Crystal, Space group, System, experiment, Method, Remark, Result
AlGa2N3, Fmm2, -, "AlGa2N3 (alloy, P63mc): band gap 4.09 eV (film, photoluminescence peak)", r²SCAN, -, calculated band gap 1.45 eV
ordered Ge0.25Si0.75, #10, "substitutional P on the Si site (P(Si)) (next to 1 Ge and 3 Si), substitution level 1/24", -, r²SCAN, -, lattice constant a 6.698 Å; lattice constant b 3.888 Å; lattice constant c 6.701 Å; mean distance from the doped site to its 4 nearest neighbours 2.368 Å; change in volume per atom -0.682 %
CsMgF3, #221, "substitutional In on the Mg site (In(Mg)), 25% In doping", -, revPBE+D3(BJ), -, net spin moment of the cell 1 μB; largest spin moment on one atom 0.986 μB
WTiO4 (010), #65, 10.3 Å slab, -, optB88-vdW, -, work function 4.85 eV
TiSi2, -, "(010)-oriented slab, ≈8 Å thick, Si → Ge substitution at the outermost Si sites", -, AM05, -, work function 4.46 eV
NaLiZrMoO6, #146, -, -, revTPSS, -, calculated band gap 2.55 eV
strontiofluorite (SrF2), -, "(111) surface, 16.6 Å slab", "surface energy 0.43 J/m² (single crystal, (111) face, cleavage)", r²SCAN, -, surface energy 0.44 J/m²
YSc4N5 (100), #12, 18.6 Å slab, -, GGA-PBE, doubtful: it includes the strain energy of another functional's geometry, surface energy 2.91 J/m²
ordered Si2.5Ge0.5N4, #6, "neutral Ge self-interstitial (Ge(i)), 28-atom supercell", -, GGA-PBE, -, calculated widest gap near the Fermi level 2.463 eV; calculated gap between filled and empty levels 0.644 eV
SnSi2 (100), #119, "slab thickness 4.1 Å, H-passivated", -, r²SCAN, -, ionization energy 4.96 eV
MgHfN2, I-42d, -, -, HSE06@PBE, -, calculated band gap 3.68 eV
TaVO5 (010), #11, 9.3 Å slab, -, GGA-PBEsol, -, ionization energy 6.37 eV
TaSnS4, #10, "neutral Ta-on-Sn antisite (Ta(Sn)), 24-atom supercell, referenced to the pure elements", -, r²SCAN, doubtful: it includes the strain energy of another functional's geometry, formation energy -1.99 eV
211 MAX phase V2AlC (11-20), -, 5.8 Å slab, -, SCAN, -, work function 3.99 eV
AlInSb2, P-4m2, -, -, PBE+D4, -, elastic Debye temperature 230.3 K
IrCoSi2 (001), #4, 9.2 Å slab, -, GGA-PBE, -, work function 4.64 eV
CdZn3SeSTe2, #8, -, -, GGA-PBE, doubtful, static dielectric constant 12.0
Zn5SSe3Te, #44, -, -, Stillinger-Weber (force field), -, lowest optical phonon at the zone centre (negative if imaginary) 56.62 cm⁻¹
Si2GeSn, P3m1, -, -, r²SCAN, -, formation energy 0.13 eV per atom
ordered InSe0.5S0.5, #160, "freestanding sheet, 4 layers thick", -, LDA, doubtful, hole mass (harmonic mean over directions) 2.098 m_e
CsPt2Se3, #166, -, -, GGA-PBEsol, -, volume 27.8 Å³ per atom
TaWSi4 (100), #12, 16.0 Å slab, -, PW91, -, density of states within about 0.2 eV of the Fermi level 0.434 states/eV per atom
ordered Cs0.5Rb0.5O, #44, -, -, MACE-MPA-0 (machine-learned potential), -, energy of mixing from CsO and RbO in the Immm structure 12.34 meV/atom
Pt2S2SeTe, P3m1, "sheet, 3 layers", -, LDA, doubtful, work function 5.51 eV
ordered GaSe0.5S0.5, -, "neutral S vacancy defect (Vac(S)) in a sheet, 32-atom supercell, referenced to the pure elements", -, PET-OMat-S (machine-learned potential), -, formation energy 2.61 eV
eulytine (Bi4Si3O12), -, "neutral Si vacancy defect (Vac(Si)), 38-atom supercell", -, GGA-PBEsol, -, mean outward shift of the defect site's first shell of neighbours 0.218 Å; largest shift of a host atom 0.587 Å
BiSbSeTe2, #8, -, -, LDA, -, calculated gap between filled and empty levels 0.147 eV
MgCd2Te3 (11-20), #156, 7.0 Å slab, -, HSE, -, calculated smallest direct gap 2.507 eV
MnP-type NiGe (001), -, 8.6 Å slab, -, GGA-PBE, -, density of states within about 0.2 eV of the Fermi level 0.482 states/eV per atom
RuVO4, Cmmm, "(100) surface, 6.5 Å film", -, GGA-PBE, -, density of states within about 0.2 eV of the Fermi level 0.468 states/eV per atom
ordered Ta0.25Nb0.75S2 (100), #65, 4.2 Å slab, -, GGA-PBEsol, doubtful, density of states within about 0.2 eV of the Fermi level 0.836 states/eV per atom
C, Ia-3, -, C (Fd-3m): volume 5.67 Å³/atom (diffraction), CHGNet 0.3.0 (machine-learned potential), -, volume 5.6 Å³ per atom